Crystal  Symmetry  Functional  Result  measured
Al4SrBaO8  P1  GGA-PBEsol  bulk modulus 80 GPa  -
epsilon-Cu3Sn  Pmmn  r2SCAN+SOC  volume 14.0 Å³ per atom  volume = 14.05 Å³/atom (diffraction)